Cs2Al2CH2Te3 (space group P2/c) by DFT (r2SCAN) => magnetic moment 0.00 μ_B/atom
CaSiTeO6 (space group P21/c) by TASK => computed difference between the minimum direct gap and the fundamental gap with the TASK functional 0.00 eV
In2Se3 (space group P21) by r2SCAN+rVV10 => mean atomic volume 26.1 Å^3/atom; vs observed: In2Se3 (R-3m): volume 27.85 Å³/atom (diffraction)
SnCa3Te4 (space group Pm-3m) by DFT (r2SCAN) => formation energy per atom -1.50 eV atom⁻¹
K5OCl (space group C2/c) by r2SCAN+rVV10 => mean atomic volume 38.5 Å^3/atom
barium peroxide (space group Pnnm) by DFT (r2SCAN) => mass density 5.19 g/cm³, energy relative to the most stable decomposition products 68 meV per atom, crystal binding energy relative to isolated atoms 4.59 eV atom⁻¹; vs observed: BaO2 (tetragonal, I4/mmm): density 5.43 g/cm³
Ti3PbO7 (space group P21/m) by HSE06, of the electrons alone, at long wavelengths => refractive index n 2.313, Δn 0.075
PbSn3O8 (space group P2) by hybrid DFT (HSE06) => computed minimum direct energy gap 2.25 eV
CoSn-type InNi by DFT (r2SCAN) => mean atomic volume 17.0 Å^3/atom
Rh4Be3Al (space group Im-3m) by DFT (r2SCAN) => magnetic moment 0.00 μ_B/atom
Au2HgO4 (space group I41/a) by Meep, on r2SCAN+rVV10 with the gap of HSE06 => flat-lens zone efficiency at λ = 633 nm 75 %
Pb3Ac5Ge (11-20) (space group P63/mcm) by DFT (r2SCAN) => electron work function 3.37 eV
Zr2Co6B (space group Fm-3m), (211) surface by DFT (r2SCAN) => electron work function 4.11 eV
thallium niobate (space group P4mm) by hybrid DFT (HSE06) => computed minimum direct energy gap 3.48 eV
Bi4AsO4Te (space group Cmmm) by r2SCAN, with independent particles => k (film, λ = 193 nm) 1.97, film refractive index at 193 nm 1.20, thickness needed to block 193 nm light to OD 3 57 nm
CrVB8 (space group P2/m) by r2SCAN+rVV10 => modulus of rigidity 265 GPa, E 593 GPa
BiCa3SrTe3 (space group Pm-3m) by DFT (r2SCAN) => mean atomic volume 34.4 Å^3/atom
RhCoFe2 (space group Fm-3m) by phonons alone in PBEsol, with the spins held in order, at 300 K => phonon-limited electrical resistivity at 300 K 3.92 micro-ohm cm, phonon-limited electron mean free path at 300 K 53.9 nm
Al3Co2Mn5V2 (312) (space group Immm) by DFT (r2SCAN) => surface energy γ 2.10 J m-2
Zr2Sc3N5 (space group C2/m) by DFT (r2SCAN) => mass density 5.54 g/cm³, energy relative to the most stable decomposition products 0 meV per atom, density of states at the Fermi level 0.20 per eV per atom
HfMo2O8 (space group P-3m1), (0001) surface by DFT (r2SCAN) => VBM depth below vacuum 9.20 eV
AlCu2Ge2Si2BAs8 (space group P-4) by hybrid DFT (HSE06) => mean atomic volume 20.4 Å^3/atom
digallium tritelluride (space group Imm2) by r2SCAN+rVV10 => mass density 5.54 g/cm³, energy relative to the most stable decomposition products 11 meV per atom, crystal binding energy relative to isolated atoms 3.09 eV atom⁻¹; vs observed: Ga2Te3 (F-43m): cohesive energy 3.04 eV per atom (heats of formation); Ga2Te3 (cubic, F-43m): density 5.57 g/cm³ (298 K)
Sn2TeSe (space group P21/m) by r2SCAN+rVV10 => compression modulus 28 GPa